Simulation summary

Q: What does r2SCAN+rVV10 give for 2H-MoSe2?
A: The shear modulus G is 27.2 GPa, the Young modulus is 68.6 GPa, the Poisson's ratio is 0.26, the ρ_calc is 6.72 g/cm^3, the inverse volume compressibility is 33.4 GPa and the universal anisotropy index (5G_V/GR + KV/KR − 6) is 7.9.
When it is measured, the density is 6.9 g/cm³ (hexagonal, 298 K) and the bulk modulus is 45.7 GPa.

Task: estimate the r²SCAN result for Nb2CoZn3 (space group P63/mmc, No. 194).
Answer: shear modulus G 92.7 GPa, Young modulus 234 GPa, Poisson's ratio 0.26, ρ_calc 8.52 g/cm^3, inverse volume compressibility 163 GPa and universal anisotropy index (5G_V/GR + KV/KR − 6) 0.01

Q: What does r2SCAN+rVV10 give for La6SiAs2Te3 (space group C2/m, No. 12)?
A: The shear modulus G is 36.0 GPa, the Young modulus is 90.9 GPa, the Poisson's ratio is 0.26, the ρ_calc is 6.07 g/cm^3, the inverse volume compressibility is 63.7 GPa and the universal anisotropy index (5G_V/GR + KV/KR − 6) is 1.6.

Task: estimate the r2SCAN+rVV10 result for Ti(SeO3)2 (space group R3).
Answer: shear modulus G 22.6 GPa, Young modulus 55.6 GPa, Poisson's ratio 0.23, ρ_calc 3.97 g/cm^3, inverse volume compressibility 27.3 GPa and universal anisotropy index (5G_V/GR + KV/KR − 6) 2.1

Task: estimate the r²SCAN result for ScHf3 (space group Imm2, No. 44).
Answer: shear modulus G 61.0 GPa, Young modulus 151 GPa, Poisson's ratio 0.24, ρ_calc 10.6 g/cm^3, inverse volume compressibility 96.0 GPa and universal anisotropy index (5G_V/GR + KV/KR − 6) 0.00

Task: estimate the r²SCAN result for Cs2RbFe(CN)6 (space group P21/c, No. 14).
Answer: shear modulus G 5.0 GPa, Young modulus 13.5 GPa, Poisson's ratio 0.35, ρ_calc 2.58 g/cm^3, inverse volume compressibility 14.6 GPa and universal anisotropy index (5G_V/GR + KV/KR − 6) 0.72

Task: estimate the r²SCAN result for Sr3Pd7Cu2 (space group R-3m, No. 166).
Answer: shear modulus G 37.9 GPa, Young modulus 101 GPa, Poisson's ratio 0.33, ρ_calc 8.35 g/cm^3, inverse volume compressibility 99.9 GPa and universal anisotropy index (5G_V/GR + KV/KR − 6) 0.35

Task: estimate the r²SCAN result for Sc4Ga2O (space group I4/mmm, No. 139).
Answer: shear modulus G 60.2 GPa, Young modulus 149 GPa, Poisson's ratio 0.24, ρ_calc 4.31 g/cm^3, inverse volume compressibility 93.5 GPa and universal anisotropy index (5G_V/GR + KV/KR − 6) 0.36

Task: estimate the r2SCAN+rVV10 result for Mg3Bi2 (space group R-3c).
Answer: shear modulus G 18.6 GPa, Young modulus 47.7 GPa, Poisson's ratio 0.28, ρ_calc 5.72 g/cm^3, inverse volume compressibility 34.2 GPa and universal anisotropy index (5G_V/GR + KV/KR − 6) 0.80
Experiment gives Mg3Bi2 (P-3m1) a shear modulus of 13.4 GPa (resonant ultrasound spectroscopy), a Young's modulus of 36 GPa (by resonant ultrasound spectroscopy) and a density of 5.945 g/cm³ (298 K). Experiment gives Mg3Bi2 (trigonal CaAl2Si2-type, P-3m1) a bulk modulus of 37 GPa (300 K, equation of state fit to powder XRD).

Q: What does r²SCAN give for HfMnCo2 (space group Fm-3m, No. 225)?
A: The shear modulus G is 82.2 GPa, the Young modulus is 212 GPa, the Poisson's ratio is 0.29, the ρ_calc is 10.6 g/cm^3, the inverse volume compressibility is 167 GPa and the universal anisotropy index (5G_V/GR + KV/KR − 6) is 0.35.

Q: What does r²SCAN give for CaPdAuGe2 (space group I-4m2, No. 119)?
A: The shear modulus G is 27.0 GPa, the Young modulus is 73.7 GPa, the Poisson's ratio is 0.37, the ρ_calc is 8.30 g/cm^3, the inverse volume compressibility is 90.7 GPa and the universal anisotropy index (5G_V/GR + KV/KR − 6) is 1.0.

Task: estimate the r²SCAN result for Pd3Zn2 (space group P4/mmm, No. 123).
Answer: shear modulus G 55.9 GPa, Young modulus 151 GPa, Poisson's ratio 0.35, ρ_calc 10.6 g/cm^3, inverse volume compressibility 164 GPa and universal anisotropy index (5G_V/GR + KV/KR − 6) 1.8

Q: What does r²SCAN give for Pd7ZnP2 (space group I4/mmm, No. 139)?
A: The shear modulus G is 52.4 GPa, the Young modulus is 143 GPa, the Poisson's ratio is 0.36, the ρ_calc is 9.72 g/cm^3, the inverse volume compressibility is 171 GPa and the universal anisotropy index (5G_V/GR + KV/KR − 6) is 0.25.

Task: estimate the r²SCAN result for Sr2Pt6GaB (space group R-3m, No. 166).
Answer: shear modulus G 46.1 GPa, Young modulus 124 GPa, Poisson's ratio 0.35, ρ_calc 12.8 g/cm^3, inverse volume compressibility 136 GPa and universal anisotropy index (5G_V/GR + KV/KR − 6) 0.63

Q: What does r²SCAN give for Ba2Mg3H10 (space group C2/m, No. 12)?
A: The shear modulus G is 28.2 GPa, the Young modulus is 68.9 GPa, the Poisson's ratio is 0.22, the ρ_calc is 3.12 g/cm^3, the inverse volume compressibility is 40.8 GPa and the universal anisotropy index (5G_V/GR + KV/KR − 6) is 0.88.

Task: estimate the r²SCAN result for Ba2Ru7O18 (space group P-1, No. 2).
Answer: shear modulus G 70.6 GPa, Young modulus 180 GPa, Poisson's ratio 0.28, ρ_calc 6.46 g/cm^3, inverse volume compressibility 131 GPa and universal anisotropy index (5G_V/GR + KV/KR − 6) 0.45

Q: What does r²SCAN give for Sc4Ga6Al7 (space group Im-3m)?
A: The shear modulus G is 33.1 GPa, the Young modulus is 88.2 GPa, the Poisson's ratio is 0.33, the ρ_calc is 4.43 g/cm^3, the inverse volume compressibility is 87.5 GPa and the universal anisotropy index (5G_V/GR + KV/KR − 6) is 0.19.

Q: What does r2SCAN+U give for TiVO4 (space group Cm, No. 8)?
A: The shear modulus G is 62.7 GPa, the Young modulus is 168 GPa, the Poisson's ratio is 0.34, the ρ_calc is 3.99 g/cm^3, the inverse volume compressibility is 168 GPa and the universal anisotropy index (5G_V/GR + KV/KR − 6) is 0.97.

Q: What does r²SCAN give for CaSc2Se3 (space group Immm, No. 71)?
A: The shear modulus G is 45.6 GPa, the Young modulus is 114 GPa, the Poisson's ratio is 0.24, the ρ_calc is 4.63 g/cm^3, the inverse volume compressibility is 74.1 GPa and the universal anisotropy index (5G_V/GR + KV/KR − 6) is 1.0.

Q: What does r²SCAN give for Ti3Ir2Au3 (space group P-62m, No. 189)?
A: The shear modulus G is 73.0 GPa, the Young modulus is 194 GPa, the Poisson's ratio is 0.33, the ρ_calc is 14.2 g/cm^3, the inverse volume compressibility is 186 GPa and the universal anisotropy index (5G_V/GR + KV/KR − 6) is 0.08.

Task: estimate the r2SCAN+rVV10 result for LaYTe2 (space group R-3m).
Answer: shear modulus G 24.6 GPa, Young modulus 65.6 GPa, Poisson's ratio 0.33, ρ_calc 6.42 g/cm^3, inverse volume compressibility 64.5 GPa and universal anisotropy index (5G_V/GR + KV/KR − 6) 7.5

Q: What does r²SCAN give for Pd2As2O7 (space group C2/m)?
A: The shear modulus G is 29.4 GPa, the Young modulus is 75.6 GPa, the Poisson's ratio is 0.29, the ρ_calc is 5.06 g/cm^3, the inverse volume compressibility is 35.4 GPa and the universal anisotropy index (5G_V/GR + KV/KR − 6) is 8.8.

Task: estimate the r²SCAN result for MgCd2O3 (space group Cc, No. 9).
Answer: shear modulus G 25.6 GPa, Young modulus 71.4 GPa, Poisson's ratio 0.39, ρ_calc 5.63 g/cm^3, inverse volume compressibility 112 GPa and universal anisotropy index (5G_V/GR + KV/KR − 6) 2.5

Q: What does r²SCAN give for FeGa2Se4 (space group I-4)?
A: The shear modulus G is 17.4 GPa, the Young modulus is 45.8 GPa, the Poisson's ratio is 0.32, the ρ_calc is 4.96 g/cm^3, the inverse volume compressibility is 41.3 GPa and the universal anisotropy index (5G_V/GR + KV/KR − 6) is 4.6.

Task: estimate the r²SCAN result for TiCr2AlC2 (space group P63/mmc, No. 194).
Answer: shear modulus G 136 GPa, Young modulus 320 GPa, Poisson's ratio 0.18, ρ_calc 5.04 g/cm^3, inverse volume compressibility 167 GPa and universal anisotropy index (5G_V/GR + KV/KR − 6) 0.01
In experiments on it, the shear modulus is 133 GPa (ceramic), the Young's modulus is 315 GPa (ceramic) and the density is 5.04 g/cm³ (ceramic).

Task: estimate the r²SCAN result for YAgAu2Zn2 (space group P-3m1, No. 164).
Answer: shear modulus G 34.8 GPa, Young modulus 93.7 GPa, Poisson's ratio 0.35, ρ_calc 10.8 g/cm^3, inverse volume compressibility 97.7 GPa and universal anisotropy index (5G_V/GR + KV/KR − 6) 0.32

Task: estimate the r²SCAN result for LaScMg6 (space group P4/mmm, No. 123).
Answer: shear modulus G 29.2 GPa, Young modulus 70.8 GPa, Poisson's ratio 0.21, ρ_calc 2.79 g/cm^3, inverse volume compressibility 40.8 GPa and universal anisotropy index (5G_V/GR + KV/KR − 6) 1.4

Task: estimate the r²SCAN result for fcc K.
Answer: shear modulus G 1.2 GPa, Young modulus 3.1 GPa, Poisson's ratio 0.35, ρ_calc 0.85 g/cm^3, inverse volume compressibility 3.4 GPa and universal anisotropy index (5G_V/GR + KV/KR − 6) 9.4
In the lab, K (Im-3m) shows a Young's modulus of 3.4 GPa. In the lab, K (bcc, Im-3m) shows a shear modulus of 1.3 GPa, a Poisson's ratio of 0.35 (298 K, annealed) and a bulk modulus of 3.2 GPa (298 K). In the lab, K (cubic, Im-3m) shows a density of 862 kg/m³ (298 K).

Q: What does r²SCAN give for YMg2Pd5 (space group I4/mmm, No. 139)?
A: The shear modulus G is 50.4 GPa, the Young modulus is 133 GPa, the Poisson's ratio is 0.32, the ρ_calc is 8.45 g/cm^3, the inverse volume compressibility is 120 GPa and the universal anisotropy index (5G_V/GR + KV/KR − 6) is 0.58.

Task: estimate the r²SCAN result for BaMg11Zn (space group C2/m, No. 12).
Answer: shear modulus G 25.3 GPa, Young modulus 61.4 GPa, Poisson's ratio 0.21, ρ_calc 2.46 g/cm^3, inverse volume compressibility 35.9 GPa and universal anisotropy index (5G_V/GR + KV/KR − 6) 0.39

Task: estimate the r²SCAN result for Pb(N3)Cl (space group P21/m).
Answer: shear modulus G 20.3 GPa, Young modulus 53.1 GPa, Poisson's ratio 0.31, ρ_calc 5.51 g/cm^3, inverse volume compressibility 44.9 GPa and universal anisotropy index (5G_V/GR + KV/KR − 6) 1.2

Task: estimate the r²SCAN result for Ta4NbB6 (space group Cmmm, No. 65).
Answer: shear modulus G 227 GPa, Young modulus 545 GPa, Poisson's ratio 0.20, ρ_calc 12.5 g/cm^3, inverse volume compressibility 301 GPa and universal anisotropy index (5G_V/GR + KV/KR − 6) 0.12